First-principles data

BN (P-6m2, hexagonal), (0001) in-plane biaxial strain of -4.5%, no out-of-plane cell relaxation / optB88-vdW / conduction-band effective mass 0.73 m₀
ScAlP2 (P-4m2, tetragonal) / DFT (PBE) / conduction-band effective mass 0.54 m₀
antifluorite Li2Se (Fm-3m) / GLLB-SC / conduction-band effective mass 0.39 m₀
wurtzite ZnS (P63mc), +3% biaxial strain in the (0001) plane / revPBE+D3(BJ) / conduction-band effective mass 0.18 m₀; vs measured: unstrained ZnS (P63mc): electron mass 0.28 m_e (experimental value quoted from Madelung's 1992 compilation)
cubic BAs, (111)-plane biaxial strain: -2.4% / PBE+D2 / conduction-band effective mass 0.31 m₀
HfSiC2 (R3m) / PBE+SOC (remark: doubtful) / conduction-band effective mass 0.60 m₀
GaAlO3 (R3m, rhombohedral), (0001)-plane biaxial strain: -0.5% / DFT-LDA (remark: doubtful: it relaxed to a cell whose proportions differ from the given one's by over 8%) / conduction-band effective mass 0.32 m₀
Cs2AgSbCl6 double perovskite (Fm-3m, cubic), at 2 gigapascals / DFT-LDA / conduction-band effective mass 0.34 m₀
AlBPSb (P3m1, trigonal) / DFT (PBE) / conduction-band effective mass 0.26 m₀
3C-SiC (F-43m), -1% uniaxial strain along [110] / revPBE+D3(BJ) / conduction-band effective mass 0.29 m₀; vs measured: unstrained SiC (zincblende, F-43m): electron mass 0.31 m_e
BeAl2C2 (P-3m1) / DFT-LDA / conduction-band effective mass 0.38 m₀
MgZn2Se3 (I-4m2, tetragonal) / MS2 / conduction-band effective mass 0.15 m₀
wurtzite GeC (P63mc) / TPSS / conduction-band effective mass 0.33 m₀
vacancy-ordered double perovskite Cs2SnCl6 (Fm-3m) / GLLB-SC / conduction-band effective mass 0.67 m₀
B3N2P (I-4m2, tetragonal) / DFT-LDA / conduction-band effective mass 0.41 m₀
GaAl2P2As (I-4m2) / DFT (PBEsol) (remark: doubtful) / conduction-band effective mass 0.33 m₀
GaBP2 (P3m1) / LDA (VWN) (remark: doubtful: the gap is so narrow that the bands may be inverted) / conduction-band effective mass 0.33 m₀
rocksalt PbSe (Fm-3m, cubic), under uniaxial strain of +3.6% in the [001] direction / DFT (PBE) / conduction-band effective mass 0.13 m₀; vs measured: unstrained PbSe (Fm-3m): electron mass 0.3 m_e (density-of-states)
B2NP (P-4m2, tetragonal), (001)-plane biaxial strain: -1.5% / r2SCAN meta-GGA / conduction-band effective mass 0.41 m₀
SrPb3F8 (Pm-3m, cubic) / DFT (PBEsol) / conduction-band effective mass 1.12 m₀
ceria (CeO2) (Fm-3m, cubic), (001)-plane biaxial strain: +0.75% / mBJ (remark: doubtful) / conduction-band effective mass 4.31 m₀
ScInYN3 (P3m1, trigonal) / DFT (PBE) / conduction-band effective mass 0.47 m₀
MgZnSSe (P3m1, trigonal), at 1.5 gigapascals / MS2 / conduction-band effective mass 0.20 m₀
rocksalt BaS, (001)-plane biaxial strain: -1% / GLLB-SC (remark: doubtful) / conduction-band effective mass 0.45 m₀